- MnTiN<sub>2</sub> (P2/c, no. 13), (111) face: r2SCAN E<sub>surf</sub> 1.06 J/m²
- LaVMn<sub>2</sub> (P4/nmm, no. 129): r2SCAN density 6.28 g/cm³, decomposition energy (negative if stable) 68 meV atom⁻¹, E<sub>coh</sub> per atom 3.82 eV/atom, DOS at E<sub>F</sub> 0.58 per eV per atom
- CaHgSn (Pnma, no. 62), (101) face: r²SCAN+rVV10 E<sub>surf</sub> 0.70 J/m²
- Mg<sub>3</sub>Si<sub>4</sub>(BF<sub>4</sub>)<sub>6</sub>F<sub>16</sub> (P-3, no. 147): r2SCAN cell volume per atom 13.3 Å³/atom
- ScSbS3 (P21/m): HSE06+D3 net spin moment 0.00 Bohr magnetons per atom
- As2Te3 (P21/c): r²SCAN+rVV10 bulk modulus 20 GPa; vs experiment: As2Te3 (C2/m): bulk modulus 24 GPa (powder, high-pressure X-ray diffraction)
- VSnAs<sub>2</sub> (Pmmn, no. 59): r²SCAN+rVV10 formation energy from the elements -0.33 eV/atom
- Sr<sub>3</sub>Ni<sub>8</sub>B<sub>8</sub> (P-1, no. 2): r2SCAN cell volume per atom 13.5 Å³/atom